Simulation summary

| Formula | Symmetry | Theory | Result | measured |
|---|---|---|---|---|
| rutile magnesium fluoride | #136 | revPBE+D3 | lattice constant a 4.677 Å; lattice constant c 3.094 Å | a = 4.64, c = 3.06 Å (rutile) |
| CrOCl | Pmmn | revPBE+D3 | lattice constant a 3.168 Å; lattice constant b 3.868 Å; lattice constant c 7.698 Å | a = 3.179 Å (on the paper's own axes) |